PBE0 predicts that Lu4B2O9 (P21/c) has a ΔH_f of -3.35 eV/atom.
r2SCAN+rVV10 predicts that Re3S2Br5 (R3) has a calculated electronic band gap of 2.10 eV.
When Rb2CuCl4 (Cmce) is measured, the volume is 28.70 Å³/atom (diffraction). r2SCAN+rVV10 gives Rb2CuCl4 (Cmce) an average volume per atom of 27.5 Å^3/atom.
GGA-PBE gives ordered In0.5Al0.5F2 (Ama2, orthorhombic) a density of 2.20 g/cm3, a decomposition energy (negative if stable) of 60 meV atom⁻¹ and a cohesive energy of 4.58 eV/atom.
DD-r2SCANH with spin-orbit coupling gives KCuP2S6 (P1) a smallest vertical gap relative to the band gap E_g, both from DD-r2SCANH of 0.04 eV.
HSE gives TlTaWO6 (Ima2) a net magnetic moment μ of 0.00 μB/atom.
r2SCAN+rVV10 predicts that sodium arsenide (NaAs) (P212121, orthorhombic) has a bulk modulus of 27 GPa.
r²SCAN gives sodium copper fluoride (Na7CuF9) (P1, triclinic) an average volume per atom of 12.8 Å^3/atom.